DFT results

crystal, symmetry, case, expt., theory, average volume per atom [Å^3/atom]
FeS, P4/nmm, under biaxial strain of +0.8% in the (001) plane, "unstrained FeS (P4/nmm): volume = 17.03 Å³/atom (298 K, diffraction)", DFT (LDA), 15.0
S4Se4TaW3, P3m1, -, -, PBE+D3(BJ), 18.9
brookite TiO2, Pbca, +1.5% uniaxial strain along [010], unstrained TiO2 (Pbca): volume = 10.72 Å³/atom (diffraction), GFN1-xTB (tight binding), 9.7
Ge3Pb2Si, Cm, "ε_[001] = +3.6%, uniaxial", -, DFT (LDA), 26.5
Ga4Pb, P4/nbm, -, -, DFT-PBEsol, 21.4
SnPb2Ge3, I-4m2, +1.5% uniaxial strain along [100], -, DFT-PBEsol, 30.7
Au2NiO4, I4_1/a, -, -, DFT-PBE, 12.3
D022 Ni3V, I4/mmm, P = 6 GPa, Ni3V (I4/mmm) at ambient pressure: volume = 11.14 Å³/atom (diffraction), PET-OMat-S (machine-learned potential), 10.9